Computed values

## BAsO3 (space group P21)
r2SCAN results
calculated density: 3.01 g/cm³
energy relative to the most stable decomposition products: 18 meV/atom
cohesion energy: 5.40 eV per atom

## PbSb2O6-type SrSb₂O₆
r2SCAN results
electron density-of-states effective mass: 0.43 m_0
lightest principal electron mass: 0.38 m_0
electron effective mass in the heaviest direction: 0.57 m_0
vertical energy gap from the conduction band edge to the next band up: 3.00 eV
hole DOS mass: 8.47 m_0
m_h* along the lightest direction: 3.08 m_0

## rhombohedral Zn₂OF₂ (space group R3m)
rev-vdW-DF2 results
magnetic moment: 0.00 μ_B/atom

## Cu2SiS3 (space group Imm2)
HSE06 results
computed E_g^dir: 1.23 eV
calculated density: 3.90 g/cm³
energy relative to the most stable decomposition products: 14 meV/atom
lab value: Cu2SiS3 (Cc): band gap = 2.56 eV (powder); Cu2SiS3 (wurtzite, P63mc): density = 3.81 g/cm³ (high-temperature modification)

## cubic Ce-Ni-Pb compound CeNiPb (space group F4̄3m)
PBEsol results
calculated density: 9.99 g/cm³

## orthorhombic CsTlTe₃ (cesium thallium telluride) (space group Pmmn)
r2SCAN+rVV10 results
calculated density: 6.27 g/cm³
cohesion energy: 2.69 eV per atom

## tetragonal NaAgF₄ (sodium silver fluoride) (space group I4/mcm)
r2SCAN results
shear modulus: 23 GPa
Young's modulus (Y): 58 GPa

## trigonal ZrSn₂S₆ (zirconium tin sulfide) (space group P3̄m1)
r2SCAN results
formation energy per atom: -0.93 eV per atom

## rhombohedral K₂NbVO₆ (potassium niobium vanadium oxide) (space group R3m)
HSE06 results
computed E_g^dir: 3.51 eV

## Sc3Mg5Cu5Sn8 (space group R3m)
r2SCAN, for the best-conducting or the mean polarisation results
remark: above a zero of ε1 at 1.61 eV that is too damped to count
lowest plasmon excitation energy (polarization-averaged or polarized along the best-conducting direction): 13.59 eV

## trigonal PdPt₂S₆ (palladium platinum sulfide) (space group P3̄m1), temperature: 300
Boltzmann equation in r2SCAN+rVV10 results
BTE-calculated mean phonon thermal conductivity κ_ph at 300 K using the r²SCAN functional: 71.69 W/mK

## monoclinic TlIn₃I₂Br₂ (space group P2₁/m)
r2SCAN+rVV10 results
electron density-of-states effective mass: 0.41 m_0
lightest principal electron mass: 0.18 m_0
electron effective mass in the heaviest direction: 0.42 m_0
vertical energy gap from the conduction band edge to the next band up: 0.76 eV
hole DOS mass: 0.68 m_0
m_h* along the lightest direction: 0.16 m_0

## monoclinic ZrGe₂F₆ (space group C2/m)
r2SCAN+D4 results
calculated density: 4.07 g/cm³
electronic density of states at the Fermi level N(E_F): 0.012 per eV per atom

## Mn3SbN (space group P-4m2)
r2SCAN results
formation energy per atom: -0.36 eV per atom

## triclinic CuC₄N₃ (space group P1)
r2SCAN+D4 results
static relative permittivity: 5.0

## orthorhombic YAlO₃ (yttrium aluminum oxide) (space group Pnma), temperature: 300, grain: 20
r2SCAN results
max. principal κ_L (300 K, BTE, r2SCAN): 12.39 W/mK
lattice contribution to the thermal conductivity at 300 K (directional average, single isotope per element, r2SCAN + BTE): 11.40 W/mK
4-phonon to total scattering rate ratio for heat-carrying modes (phonon BTE, r2SCAN, 300 K): 3 %
κ-weighted median phonon MFP (r2SCAN, BTE, 300 K): 86.4 nm

## cubic Tl₃VSe₄ (thallium vanadium selenide) (space group I4̄3m)
evGW0 from r2SCAN results
minimum vertical QP gap in eigenvalue-only self-consistent GW with fixed W (evGW0): 2.68 eV

## hexagonal Li-Pt-Cu compound LiPt₂Cu (space group P6̄m2)
r2SCAN results
magnetic moment: 0.00 μ_B/atom

## Lu4Nb2O11 (space group R32)
HSE06 results
computed band gap: 5.59 eV

## LiTl2IrCl6 (space group P-3m1)
r2SCAN, of the electrons alone, at long wavelengths results
birefringence: 0.115
refraction index: 2.006

## rhombohedral CsVF₆ (cesium vanadium fluoride) (space group R3̄)
r2SCAN results
highest Γ-point phonon frequency without LO–TO splitting: 666 cm-1
position of the strongest Raman peak between 120 and 400 cm⁻¹: 326 cm-1
absolute Raman efficiency of the dominant line in the 120–400 cm⁻¹ window: 51.7 10⁻⁹ per cm and steradian
differential Raman cross-section per unit volume summed over all non-LO lines between 120 and 400 cm⁻¹: 82.0 10⁻⁹ per cm and steradian
Raman area ratio A_peak/A_total (strongest peak within 120–400 cm⁻¹ over full spectrum): 21 %

## cubic LiBiSe₂ (lithium bismuth selenide) (space group Fd3̄m)
r2SCAN results
static relative permittivity: 112.1

## SrCu2Si2P2 (space group Immm), element: Sr
PET-MAD, harmonic (on a structure that the potential relaxed and DFT didn't) results
wavenumber of the lowest-lying q = 0 optical phonon computed with an ML potential (negative for an unstable mode): 36 cm-1
highest Γ-point phonon frequency without LO-TO splitting (machine-learning potential): 471 cm-1
lowest phonon frequency at cell-doubling wavevectors from a machine-learning potential (negative if imaginary): -30 cm-1
most negative phonon frequency (MLIP, 0 if no imaginary modes): -38 cm-1
highest phonon frequency from a machine-learned interatomic potential: 471 cm-1

## Ti2B2N (space group R-3m)
r2SCAN results
calculated density: 4.88 g/cm³
cohesion energy: 6.68 eV per atom
electronic density of states at the Fermi level N(E_F): 0.34 per eV per atom

## orthorhombic Ba-Cu compound BaCu₂ (space group Cmcm)
r2SCAN results
atomic volume: 30.8 Å³/atom

## monoclinic LiBaBS₃ (space group P2₁/c)
HSE06 results
computed E_g^dir: 3.04 eV

## orthorhombic CsGeI₃ (space group Pmn2₁)
r2SCAN+rVV10 results
atomic volume: 42.1 Å³/atom
lab value: CsGeI3 (R3m): volume = 42.79 Å³/atom (293 K, diffraction)

## rhombohedral Tl₄HSCl₃ (space group R3m)
r2SCAN results
clamped-ion permittivity ε_∞ computed with the r2SCAN functional: 5.36

## triclinic Na₃CaW₄O₇N₅ (space group P1)
r2SCAN results
formation energy per atom: -1.70 eV per atom

## ZrSCl (space group P3m1)
r2SCAN results
energy width ΔE of the transparent range above the lowest plasmon resonance: 0.00 eV
energy width of the hyperbolic regime: 1.25 eV
chroma C*: 17
L*: 40
a* (CIE 1976 L*a*b*): 6
CIE b*: -16

## hexagonal RbCdSb (rubidium cadmium antimonide) (space group P6₃/mmc)
r2SCAN+rVV10 with independent particles and HSE06's gap, where absorption reaches 1 per μm results
photon energy at which the absorption coefficient reaches 1 μm⁻¹: 0.76 eV

## cubic Li-Mg-Tl compound LiMg₂Tl (space group Fm3̄m)
PBEsol results
ω_log: 6.5 meV
clean-limit London penetration depth: 54 nm
ξ_0 (clean limit): 1061 nm
product λ⟨ω²⟩ of EPC constant and mean square phonon frequency: 106 meV²
clean-limit depairing current density: 3 MA/cm²